Q: What does r2SCAN give for Cu29Be3Ge4 (space group Cm)?
A: The volume per atom is 12 A^3/atom.

When InS2Tl (C2/c) is measured, the electronic permittivity is 6.55 (in the basal plane, 300 K, Wemple-DiDomenico fit to the visible and near-infrared index).
Task: estimate the r2SCAN result for InS2Tl-II.
Answer: electronic part of the relative permittivity at the r²SCAN level 8.88

Q: What does PBEsol give for Ag6Cs2Cu44K (space group #164)?
A: The E_form is 0.0 eV per atom.

Q: What does a hydrogen-like model (on r2SCAN's band mass) give for a H interstitial defect (H_i) in CdGaLiO4Zn (space group #7) (remark: a hydrogen-like estimate)?
A: The DD-RSH-CAM donor level of Hi below the conduction band minimum is 0.06 eV and the depth of the deepest CTL from the closest band edge (DD-RSH-CAM functional) is 0.06 eV.